At the WC level, rhombohedral LiMnF3 in R-3c (remark: not the ground state) shows a max. atomic spin moment m_s of 4.494 Bohr magnetons.
In experiments on FeGaO3 (orthorhombic Pc2_1n, Pna21), the saturation moment per atom is 0.09 μB (ceramic, 5 K, vibrating sample magnetometry). According to PBEsol+U, rhombohedral FeGaO3 (gallium iron oxide) in R32 has a net magnetic moment μ of 0.00 μB per atom.
According to r2SCAN, Ni3Cu3InSn in Pmm2 (on the lattice of Ni3Au3InSn) has a net magnetic moment μ of 0.13 μB per atom.
According to MACE-MPA-0 (machine-learned potential), orthorhombic ScVPt2 in Amm2 has a formation energy per atom of -0.72 eV/atom.
At the r2SCAN level, orthorhombic Mn2GeO4 (manganese(II) orthogermanate) in P212121 shows a net magnetic moment μ of 0.00 μB per atom.
According to vdW-DF2, monoclinic Mg3Zn5O8 in Cm has an energy relative to the ordered C2 structure of 2.298 meV per atom.
According to PBEsol, tetragonal FeNiO2 in P4/mmm ((001) plane strained biaxially by -0.75%) has a net magnetic moment μ of 1.39 μB per atom.
Experiment gives Na2SO4 (thenardite, Fddd) a highest zone-centre phonon of 1154 cm⁻¹ (Raman spectroscopy). According to PET-OMat-S (machine-learned potential), anhydrous sodium sulfate-III (remark: without LO-TO splitting) has a highest-frequency Γ mode without LO–TO splitting of 1126 cm^-1.
At the PBE level, spinel cadmium indium oxide in Fd-3m (+1% [110] uniaxial strain) shows a strain energy E_s of 0.519 meV per atom and a uniaxial stress (tension positive) of 1.238 GPa.
According to Stillinger-Weber (force field), monoclinic Cd3HgSe4 in Pm has a volume of 27.8 Å3/atom.
At the PBE+U level, orthorhombic EuRuGe2 in Pnma shows an a-axis length of 7.371 Å, a cell length b of 4.326 Å and a lattice parameter c of 10.47 Å.
At the LDA level, InAl4PN6 in P3m1 shows a calculated VBM–CBM gap of 0.00 eV.
At the PBE level, monoclinic Mg5ZnO6 in C2/m ((010) plane strained biaxially by +1.5%) shows an a-axis length of 15.89 Å, a cell length b of 2.996 Å, a lattice parameter c of 5.297 Å, a mass density of 3.951 g cm⁻³, a mean nearest-neighbour distance of 2.135 Å and a minimum first-shell distance around O of 2.122 Å.
Experimentally, SrTiO3 (Pm-3m) has a density of 5.12 g/cm³ (perovskite, from unit-cell volume) and a = 3.9 Å (cubic perovskite, ceramic, 298 K, powder XRD). According to PBE, cubic SrTiO3 in Pm-3m has a mass density of 4.972 g cm⁻³, a mean nearest-neighbour distance of 2.135 Å, an a-axis length of 3.942 Å and a mean distance d_avg of the 12 nearest atoms from the Sr site of 2.788 Å.
At the r2SCAN level, trigonal GeTi3O8 in P312 (-1.5% [0001] uniaxial strain) shows a volume of 22.9 Å3/atom.
At the LDA level, rhombohedral La2GeI2 in R-3m shows a shear modulus (VRH average) of 14.87 GPa, an E_Hill of 37.48 GPa, an elastic tensor component C11 of 63.95 GPa, an elastic tensor component C12 of 18.42 GPa and an elastic tensor component C13 of 12.93 GPa.
At the MACE-MPA-0 (machine-learned potential) level, tetragonal EuH2 (europium dihydride) in P42/mnm shows a formation energy per atom of -0.47 eV/atom.
According to PBE, monoclinic Sc2In3AlN6 in Cm has an a-axis length of 16.72 Å, a cell length b of 3.218 Å, a lattice parameter c of 5.585 Å, a mass density of 6.391 g cm⁻³, a mean nearest-neighbour distance of 2.222 Å and a β (conventional cell) of 109.4 °.
According to LDA, B2 AuZn has a density of states N(E) averaged over approximately E_F ± 0.2 eV of 0.239 states/eV per atom.
According to SevenNet-l3i5 (machine-learned potential), tetragonal BaHfZn2 in P4/mmm (remark: doubtful: it relaxed to a cell whose proportions differ from the given one's by over 8%; without LO-TO splitting) has a highest-frequency Γ mode without LO–TO splitting of 162 cm^-1.
At the SevenNet-l3i5 (machine-learned potential) level, ScYAg6 in R-3m (remark: without LO-TO splitting) shows a highest-frequency Γ mode without LO–TO splitting of 183 cm^-1.
According to PBE+D4, orthorhombic dibarium silicate ((010) biaxial strain, ε_∥ = +1.5%, ε_⊥ = 0) has a calculated VBM–CBM gap of 4.82 eV.
At the SevenNet-l3i5 (machine-learned potential) level, LaLuAl2O6 in I-42m (remark: without LO-TO splitting) shows a highest-frequency Γ mode without LO–TO splitting of 726 cm^-1.
At the PET-OMat-S (machine-learned potential) level, trigonal Zn2NCl in P3m1 shows a compression modulus of 41 GPa.